DFT results

Compound & Symmetry & System & Theory & Remark & Volume [Å³/atom] & experimental value \\
\hline
Ca$_{3}$CoO$_{6}$ & Fm-3m & - & PBEsol & - & 12 & - \\
C$_{22}$H$_{18}$Cl$_{2}$N$_{2}$Pd & P-1 & under 6 GPa & SevenNet-l3i5+D3(BJ) (machine-learned potential) & - & 8 & C22H18Cl2N2Pd (P-1) at ambient pressure: volume = 11.11 Å³/atom (200 K, diffraction) \\
C$_{10}$H$_{8}$BrN$_{3}$O$_{2}$ & P2$_{1}$/m & - & r2SCAN+D3(BJ) & - & 11 & volume = 11.20 Å³/atom (250 K, diffraction) \\
C14H18Br2At2N2 & P-1 & at 3 GPa & HSE06 & doubtful: the cell isn't fully relaxed & 11 & - \\
Rh$_{3}$Sn$_{4}$ & R-3m & - & optB88-vdW & - & 20 & - \\
Ga$_{2}$BPAs$_{2}$ & Imm2 & +1% isotropic strain within the (001) plane & PBEsol & - & 19 & - \\
Cd$_{7}$SSe$_{5}$Te & R3m & - & PBEsol & - & 23 & - \\
Ca$_{2}$AsH & P4/nmm & - & PBEsol & - & 19 & - \\
Rh$_{3}$NiAl$_{6}$ & Amm2 & - & r2SCAN+rVV10 & - & 13 & - \\
Sr$_{2}$Pd$_{3}$CuBi$_{4}$ & P-4m2 & uniaxially strained by -0.8% along [100] & MACE-MPA-0 (machine-learned potential) & - & 26 & - \\
Pd2AuBi4 & R-3m & at 2 GPa & r2SCAN & - & 25 & - \\
WTa$_{2}$Si$_{2}$C$_{5}$ & R3m & - & r2SCAN & - & 12 & - \\